Simulation summary

Ruddlesden–Popper Sr3Ti2O7 in I4/mmm, Rb substituting for Sr (12-fold site), 1 in 6 / DFT (r2SCAN) / net spin magnetization integrated over the cell: 0.998 μB / largest local magnetic moment (spin contribution): 0.219 μB
tetragonal As4 Ca3 Cu4 F4 Pb1 in I4mm, No. 107 / PET-MAD-S 1.6 (machine-learned potential) / Voigt–Reuss–Hill shear modulus: 23.17 GPa / Young's modulus (Voigt–Reuss–Hill average): 61.58 GPa / maximum phonon frequency at Γ (simulation cell): 384.9 1/cm / Poisson's ratio (Voigt–Reuss–Hill average): 0.329 / longitudinal sound velocity v_l (polycrystalline): 3.948 km/s / transverse elastic wave velocity in the polycrystal: 1.994 km/s
ZnAlPS in R3m, (11-20) surface, 5.7 Å film / DFT-PBEsol / ionization energy: 5.74 eV
monoclinic Al2 Ga1 In4 N7 in Cm, No. 8, substitutional Sn on the In site (Sn_In) (site 1 of 4), on 1 of 8 sublattice sites / r2SCAN+rVV10 (remark: doubtful: it includes the strain energy of another functional's geometry) / substitution energy E_sub: 0.94 eV
(110)-oriented tetragonal Al1 In4 Ti5 surface in P4/mmm, No. 123, 8.3 Å slab / hybrid DFT (HSE06) / density of states within about 0.2 eV of the Fermi energy: 0.742 states/eV per atom
MgGeSb2 in P3m1, (11-20) surface, 6.6 Å film / DFT (r2SCAN) / workfunction: 5.04 eV
(112̄0)-oriented hexagonal Al1 Cu1 Ni1 Zr1 surface in P6̄m2, No. 187, 8.3 Å slab / hybrid DFT (HSE06) / calculated band-gap energy: 0.00 eV
Lu2Au2In in P4/mbm, (100) surface, 3.9 Å film / HISS (remark: doubtful) / density of states within about 0.2 eV of the Fermi energy: 0.565 states/eV per atom
TaV2N3 in R32 / RPA@r2SCAN / ΔE_mix vs. P6̄m2 TaN and P6̄m2 VN: 8.890 meV per atom
trigonal Ca1 O6 Te1 Zr1 in P312, No. 149, substitutional S on the O site (S_O), on 1 of 18 sublattice sites / DFT (r2SCAN) / calculated largest spacing between adjacent energy levels near the Fermi level: 2.318 eV / calculated HOMO-LUMO gap: 2.318 eV
(110)-oriented cubic Ir1 Rh1 Sn1 Zn1 surface in F4̄3m, No. 216, 11.0 Å slab / TM / calculated band-gap energy: 0.00 eV
Sr2Zn2GeSn in P-6m2 / DFT-PBEsol / V/N: 25.6 Å^3/atom
rhombohedral Nb4 Ru1 in R3̄m, No. 166 / DFT-PBEsol / V/N: 16.5 Å^3/atom
orthorhombic Ca1 S5 Sn2 in Pmmn, No. 59, atomically thin sheet, 2 ML / HISS / ionization energy: 7.43 eV
Ga5P3As2 in Imm2 / HISS / calculated band-gap energy: 2.34 eV [experiment: GaAs0.4P0.6 (alloy, F-43m): band gap 2.1 eV (300 K)]
Mn1 Rh1 Zr2, (110) thin film, thickness ≈ 11 Å, Ti substituted for the outermost Mn / hybrid DFT (HSE06) / density of states within about 0.2 eV of the Fermi energy: 0.421 states/eV per atom / spin polarization around the Fermi energy: 4.16 % / largest local magnetic moment (spin contribution): 1.443 μB
orthorhombic La3 Nb1 O7 in Cmcm, No. 63 / BLYP (remark: doubtful: it includes the strain energy of another functional's geometry) / ΔE_f: -3.57 eV/atom
(100)-oriented monoclinic Fe4 Ga1 Zn1 surface in C2/m, No. 12, 3.5 Å slab / DFT (r2SCAN) / workfunction: 3.50 eV
FeNi7 in P-6m2 / DFT-PBEsol / a: 2.453 Å / unit cell dimension c: 16.08 Å
monoclinic As4 S3 Te3 in Cm, No. 8, atomically thin sheet, 2 ML / HSE06@PBE / calculated band-gap energy: 0.53 eV
cubic Ca1 Pd1 Rh1 Y1 in F4̄3m, No. 216, substitutional Ni on the Pd site (Ni_Pd), on 1 of 8 sublattice sites / DFT (r2SCAN) / a: 6.878 Å / average bond length at the dopant site (8 nearest neighbors): 2.949 Å / lattice volume change on a per-atom basis: -0.603 %
cubic Sb1 Ti3 in Pm3̄m, No. 221 / OFR2 / density of states within about 0.2 eV of the Fermi energy: 1.400 states/eV per atom / mean Fermi velocity ⟨v_F⟩: 2.288 10⁵ m/s
LuNi in Pnma, (010) surface, 6.0 Å film / DFT (r2SCAN) / specific surface energy: 1.56 J/m2
BaCu3O4 in Cmmm / PBEsol+DMFT / max. long-lived d moment (PM state): 0.460 μB / largest equal-time local magnetic moment of any d shell: 0.909 μB
(101)-oriented tetragonal Br4 Cl2 Rb2 Tc1 surface in I4/mmm, No. 139, 5.8 Å slab / DFT (r2SCAN) / workfunction: 5.32 eV
Ga1 Mg1 Pd1, (101̄0) thin film, film thickness ~8 Å, plane indexed on the ordered lattice / BLYP / workfunction: 3.84 eV
triclinic C35 Si33 Zn2 in P1, No. 1, middle impurity pair / hybrid DFT (HSE06) / calculated largest spacing between adjacent energy levels near the Fermi level: 1.982 eV / calculated HOMO-LUMO gap: 0.000 eV / net spin magnetization integrated over the cell: 4 μB / largest local magnetic moment (spin contribution): 0.353 μB
(101)-oriented tetragonal Nb5 Te4 surface in I4/m, No. 87, 3.4 Å slab / DFT (LDA) / workfunction: 4.35 eV
monoclinic Al2 Mo4 Nb1 Pt1 in Pm, No. 6 / DFT (r2SCAN) / density of states within about 0.4 eV of the Fermi energy: 0.610 states/eV per atom
(110)-oriented tetragonal La1 P1 Rh1 surface in I4₁md, No. 109, 7.2 Å slab / DFT (r2SCAN) / workfunction: 3.39 eV
yttrium orthoaluminate perovskite, substitutional Hg on the Al site (Hg_Al), on 1 of 8 sublattice sites / BEEF-vdW (remark: doubtful: it includes the strain energy of another functional's geometry) / substitution energy E_sub: 10.50 eV
hexagonal Ir3 Nb1 Y2 in P6₃/mmc, No. 194, substitutional Ta on the Y site (Ta_Y), on 1 of 12 sublattice sites / DFT-PBEsol / substitution energy E_sub: 1.71 eV